At the PBEsol+D3 level, GaAl₂N₃ [P3m1, #156] (shear strain of +3% between the [112̄0] and [11̄00] directions) (remark: doubtful) shows a CBM effective mass of 0.37 m0.

According to rVV10, SnGe7O8 [Cm] (remark: without LO-TO splitting) has a highest Γ-point phonon frequency of 631 1/cm.

According to rev-vdW-DF2, Pb2HfTiO6 [I4mm] (at 7.5 GPa) has a V/N of 13 A^3/atom.

At the SevenNet-0 (machine-learned potential) level, NaAuHg [P6̄m2, #187] shows a lowest zone-centre optic mode frequency (negative when imaginary) of 35.60 1/cm.

According to HSE06@PBE, Ga₂Al₄PAs₅ [Cm, #8] has a calculated energy gap of 1.8 eV.

According to r2SCANh, Sr₂TiSnO₆ [I4/m, #87] (+1.6% uniaxial deformation along [100], cell otherwise fixed) has a calculated energy gap of 4.3 eV.

At the DFT-PBEsol level, Ag₂CO₃ [P2₁/m, #11] (-0.8% uniaxial deformation along [010]) shows a CBM effective mass of 0.81 m0.

According to DFT-PBEsol, ordered NaBr₀.₇₅Cl₀.₂₅ [Pm3̄m, #221] (+1% (001) biaxial strain) has a calculated smallest valence-to-conduction band gap at the same k-point of 4.222 eV.

At the MACE-MPA-0 (machine-learned potential) level, Y₂O₂Te [I4/mmm, #139] shows a V/N of 19 A^3/atom.

When SrCl2 (Fm-3m) is measured, the volume is 28.30 Å³/atom (diffraction). According to AM05, fluorite-type SrCl₂ has a V/N of 28 A^3/atom.

According to DFT-PBE, SbTiO₃ [P4mm, #99] (remark: doubtful: it includes the strain energy of another functional's geometry) has a ΔEf of -1.9 eV/atom.

At the SevenNet-l3i5 (machine-learned potential) level, Li₅NbO₅ [C2/m, #12] shows a lowest zone-centre optic mode frequency (negative when imaginary) of -40.54 1/cm.

According to DFT-PBEsol, Ni₃In₂Bi₂ [C2/m, #12] (-2.4% (010) biaxial strain) has a N(E) within ~0.2 eV of EF of 0.501 states/eV per atom, a strain energy of 7.282 meV per atom and a mean in-plane stress σ∥ (positive = tensile) of -2.567 GPa.

According to DFT (r2SCAN), Al₃Sb₂As [P3m1, #156] has a calculated smallest valence-to-conduction band gap at the same k-point of 0.755 eV.

According to DFT-PBE, InGa5P6 [Cm] has a CBM effective mass of 0.15 m0.

At the DFT-PBEsol level, chalcopyrite MgSiAs₂ shows a Voigt–Reuss–Hill shear modulus of 27.00 GPa, a polycrystalline Young's modulus (Hill) of 70.82 GPa, an elastic stiffness c11 of 99.38 GPa, an elastic stiffness c12 of 45.88 GPa and an elastic stiffness c13 of 53.18 GPa.